{"formula": "orthorhombic RbAlMoI7 (rubidium aluminum molybdenum iodide)", "sg": "No. 36", "xc": "r2SCAN+rVV10", "ΔEf [eV/atom]": -0.81}
{"formula": "VIrB", "sg": "Pnma", "xc": "r2SCAN", "ΔEf [eV/atom]": -0.53}
{"formula": "K2P4S11", "sg": "P1", "xc": "r2SCAN+rVV10", "ΔEf [eV/atom]": -0.54}
{"formula": "trigonal SrBr2 (strontium bromide)", "sg": "No. 164", "xc": "PBE", "ΔEf [eV/atom]": -2.14, "measured": "SrBr2 (P4/n): formation enthalpy = -718.1 kJ/mol (quoted from a thermochemical compilation)"}
{"formula": "orthorhombic NpNiSi (neptunium nickel silicide)", "sg": "No. 62", "xc": "r2SCAN", "ΔEf [eV/atom]": -0.66}
{"formula": "cubic Na2WO4 (sodium tungsten oxide)", "sg": "No. 227", "xc": "PBE", "ΔEf [eV/atom]": -2.17, "measured": "formation enthalpy = -1545 kJ/mol (reaction calorimetry)"}
{"formula": "trigonal Ta2CS2", "sg": "No. 156", "xc": "r2SCAN+rVV10", "ΔEf [eV/atom]": -1.09}
{"formula": "hexagonal MgMn2 intermetallic", "sg": "No. 194", "xc": "r2SCAN", "ΔEf [eV/atom]": 0.04}
{"formula": "tetragonal Mg3Cd4Pb5 intermetallic", "sg": "No. 123", "xc": "r2SCAN", "ΔEf [eV/atom]": -0.03}
{"formula": "orthorhombic Cs2AgSb (cesium silver antimonide)", "sg": "No. 63", "xc": "HSE06", "ΔEf [eV/atom]": -0.46}
{"formula": "rhombohedral Hf2Cr3Fe intermetallic", "sg": "No. 166", "case": "non-spin-polarized", "xc": "PBE", "ΔEf [eV/atom]": -0.13}
{"formula": "trigonal Ge3N4", "sg": "No. 156", "xc": "r2SCAN", "ΔEf [eV/atom]": 0.27, "measured": "Ge3N4 (phase not stated): formation enthalpy = -68.2 kJ/mol (298 K)"}
{"formula": "orthorhombic DyPd2Ga intermetallic", "sg": "No. 62", "xc": "PBE", "ΔEf [eV/atom]": -0.89}
{"formula": "rhombohedral perovskite LaCoO3", "xc": "r2SCAN+U", "ΔEf [eV/atom]": -2.55, "measured": "formation enthalpy = -1232 kJ/mol (powder, 298.15 K, acid solution calorimetry)"}
{"formula": "tetragonal CsCrCl3 (cesium chromium chloride)", "sg": "No. 140", "xc": "r2SCAN+U", "ΔEf [eV/atom]": -1.77}
{"formula": "ThIrC6", "sg": "P6/mmm", "xc": "r2SCAN+rVV10", "ΔEf [eV/atom]": -0.18}
{"formula": "monoclinic Na2MnOsO6 (sodium manganese osmium oxide)", "sg": "No. 14", "xc": "r2SCAN", "ΔEf [eV/atom]": -1.65}
{"formula": "V4Ru3Ge", "sg": "Im-3m", "xc": "r2SCAN", "ΔEf [eV/atom]": -0.22}
{"formula": "cubic Ba2MgPoO6", "sg": "No. 225", "xc": "r2SCAN", "ΔEf [eV/atom]": -2.29}
{"formula": "trigonal Gd4AuO4N", "sg": "No. 164", "xc": "r2SCAN", "ΔEf [eV/atom]": -2.80}
{"formula": "orthorhombic Au4Br3Cl", "sg": "No. 35", "xc": "r2SCAN+D4", "ΔEf [eV/atom]": -0.17}
{"formula": "cubic BiCu3Ir4O12 (bismuth copper iridium oxide)", "sg": "No. 204", "xc": "r2SCAN", "ΔEf [eV/atom]": -0.82}
{"formula": "tetragonal Ho3In2 intermetallic", "sg": "No. 140", "case": "non-spin-polarized", "xc": "r2SCAN", "ΔEf [eV/atom]": -0.56}
{"formula": "tetragonal TiB4F3", "sg": "No. 123", "xc": "PBE", "ΔEf [eV/atom]": -0.30}